compound, symmetry, system, theory, remark, result, expt.
C40 niobium disilicide, -, "(101̄0) in-plane biaxial strain of +3%, no out-of-plane cell relaxation", DFT (LDA), -, density of states within about 0.2 eV of the Fermi level 0.416 states/eV per atom, -
AgCo₇, Fm3̄m, -, DFT-r2SCAN, -, formation energy 0.21 eV per atom, -
Gd₃AsO₇, C222₁, at the lattice parameters of Gd₃NbO₇, DFT-r2SCAN, -, largest spin moment on one atom 6.751 μB, -
Sn3SSe5, Cm, -, rev-vdW-DF2, -, theoretical smallest direct gap 0.500 eV, "Sn3SSe5 (alloy, P-3m1): optical gap 1.41 eV (300 K, piezoreflectance)"
Cs₄HClBr₂, P2/m, -, DFT-PBEsol, -, shear modulus (Hill average) 6.01 GPa; Young's modulus (Hill average) 15.44 GPa; Poisson's ratio (Hill average) 0.285; longitudinal speed of sound in a polycrystal 2.352 km/s; transverse speed of sound in a polycrystal 1.289 km/s, -
Hf₂Cr₂C₃, R3m, -, SG4, -, volume 11.2 Å³ per atom, -
FeLuSr₂O₆, Fm3̄m, ε_biax = +2% in the (001) plane, mBJ, not the ground state, largest spin moment on one atom 2.444 μB, -
KBrF₂, R3̄m, -, DFT-PBEsol, -, volume 23.8 Å³ per atom, -
CuAu₂Sb, P4/mmm, -, SCAN, doubtful: it includes the strain energy of another functional's geometry, formation energy 0.08 eV per atom, -
In₂CuCo₃, P3m1, -, SevenNet-0 (machine-learned potential), without LO-TO splitting, highest zone-center phonon 268 cm⁻¹, -
HgSbAs, P3m1, -, RPA@r2SCAN, doubtful: it includes the strain energy of another functional's geometry, energy relative to the R3m structure 17.61 meV/atom, -
Zr₃GeAs, Cmcm, -, DFT-r2SCAN, -, elastic Debye temperature 293.6 K, -
Al₁₂Mn, Im3̄, external pressure of 20 GPa, DFT-HSE06, -, theoretical band gap 0.00 eV, -
C₁₆H₁₅, P1̄, external pressure of 0.5 GPa, SevenNet-l3i5+D3(BJ) (machine-learned potential), -, lowest optical phonon at the zone centre (negative if imaginary) 37.94 cm⁻¹, -
HgSnAs2, Cm, -, DFT-PBEsol, -, density 6.838 g/cm³; mean distance to the nearest neighbour 2.615 Å, -
SbAlBr₆, C2/m, -, AK13, doubtful, electron effective mass 6.92 electron masses, -
rhombohedral perovskite lanthanum cobaltite, -, ε_biax = -0.5% in the (0001) plane, DFT-r2SCAN, -, theoretical band gap 0.45 eV, "unstrained LaCoO3 (perovskite, R-3c): band gap 0.5 eV (low-spin state, t2g to eg gap)"
CuZrMg, P4/nmm, -, PET-OMat-S (machine-learned potential), -, bulk modulus 66 GPa, -
Cr₂CdSrO₈, I4̄m2, -, DFT-PBEsol, doubtful, electron effective mass 4.26 electron masses, -
Ba2LaIrO6, C2/m, +0.5% biaxial strain in the (001) plane, DFT-r2SCAN, -, "density of states within about 0.2 eV of the Fermi level 0.358 states/eV per atom; spin polarisation near the Fermi level -100 %; largest spin moment on one atom 1.201 μB; energy relative to the unstrained cell 0.277 meV/atom; mean in-plane stress, positive in tension 0.708 GPa", -
CoTa₇, I4/mmm, -, DFT (LDA), -, theoretical band gap 0.00 eV, -
FeCaSrN₂, C2/m, under uniaxial strain of -0.75% in the [100] direction, MS2, -, magnetic moment 0.00 μB per atom, -
FeNi₂Pd₄Co, P4mm, -, EAM (force field), without LO-TO splitting, highest zone-center phonon 253 cm⁻¹, -
Al₃B₄N₇, R3m, under uniaxial strain of -0.5% in the [112̄0] direction, DFT-r2SCAN, -, volume 7.8 Å³ per atom, -